How well do first-principles methods describe Cs3Au2Br11 (P21/c)?

### Volume
| source | value | notes |
|---|---|---|
| r2SCAN+rVV10 | 34.62 Å³/atom | calculated |
| lab | 35.62 Å³/atom | diffraction |